- Cs₂Sb (space group Pnma, #62): vdW-DF-cx average volume per atom 46.1 Å³ per atom; vs expt.: volume 46.27 Å³/atom (diffraction)
- sphene (CaTiSiO₅) (space group C2/c, #15): GGA-PBE average volume per atom 11.8 Å³ per atom; vs expt.: volume 11.49 Å³/atom (diffraction)
- SrCd₂Sb₂ (space group P3̄m1, #164): RPBE average volume per atom 32.8 Å³ per atom; vs expt.: volume 30.04 Å³/atom (diffraction)
- zinc-blende BeS (space group F4̄3m, #216): r2SCANh average volume per atom 14.4 Å³ per atom
- CsCuS₆ (space group P1̄, #2): HSE06+D3 average volume per atom 24.0 Å³ per atom; vs expt.: volume 25.24 Å³/atom (diffraction)
- pyrite-type MnTe₂: r2SCAN+D3 (remark: D3 may have made this false) average volume per atom 27.2 Å³ per atom; vs expt.: volume 27.89 Å³/atom (diffraction)
- Pt2Al3 (space group P-3m1): GGA-PBEsol average volume per atom 15.9 Å³ per atom
- CsBi₃Se₅ (space group Pnma, #62): optB88-vdW average volume per atom 33.1 Å³ per atom; vs expt.: volume 32.86 Å³/atom (293 K, diffraction)
- NbCo₃ (space group P6₃mc, #186): r2SCAN+rVV10 average volume per atom 12.4 Å³ per atom
- monoclinic double perovskite Sr₂YNbO₆: r²SCAN average volume per atom 14.1 Å³ per atom; vs expt.: volume 14.05 Å³/atom (293 K, diffraction)
- ZnAl₂O₄ spinel: GGA-PBE average volume per atom 9.7 Å³ per atom; vs expt.: volume 9.46 Å³/atom (diffraction)
- Sc₃CrO₆ (space group R3̄, #148): RPBE average volume per atom 11.9 Å³ per atom
- calcite-type ZnCO₃: LDA average volume per atom 8.9 Å³ per atom; vs expt.: volume 9.39 Å³/atom (diffraction)
- alpha-GeTe: BEEF-vdW average volume per atom 30.1 Å³ per atom; vs expt.: GeTe (Fm-3m): volume 27.16 Å³/atom (diffraction)
- Cs₃Bi₂Br₉ (space group P3̄m1, #164): LDA average volume per atom 35.1 Å³ per atom; vs expt.: volume 38.79 Å³/atom (diffraction)
- Li₂MoO₄ (space group R3̄, #148): vdW-DF3-opt2 average volume per atom 13.5 Å³ per atom; vs expt.: volume 13.49 Å³/atom (150 K, diffraction)
- copper metaborate CuB₂O₄: PBE+D3 average volume per atom 9.0 Å³ per atom; vs expt.: volume 8.82 Å³/atom (diffraction)
- D0a NbNi₃: HSE06+D3 average volume per atom 11.4 Å³ per atom; vs expt.: volume 12.44 Å³/atom (diffraction)
- PdH (space group Fm-3m): B3LYP average volume per atom 9.1 Å³ per atom; vs expt.: volume 8.12 Å³/atom (diffraction)
- L12 ZrRh₃: r2SCAN+D3 average volume per atom 15.0 Å³ per atom; vs expt.: volume 15.06 Å³/atom (diffraction)
- lawsonite (CaAl₂Si₂O₇(OH)₂·H₂O) (space group Cmcm, #63): MS2 average volume per atom 8.9 Å³ per atom; vs expt.: volume 8.88 Å³/atom (295 K, diffraction)
- CsErZnSe₃ (space group Cmcm, #63): r2SCAN0 average volume per atom 29.9 Å³ per atom; vs expt.: volume 29.45 Å³/atom (153 K, diffraction)
- calcite-type MgCO₃: r2SCANh average volume per atom 9.2 Å³ per atom; vs expt.: volume 9.32 Å³/atom (diffraction)
- Pd2HfGa (space group Fm-3m): rev-vdW-DF2 average volume per atom 16.3 Å³ per atom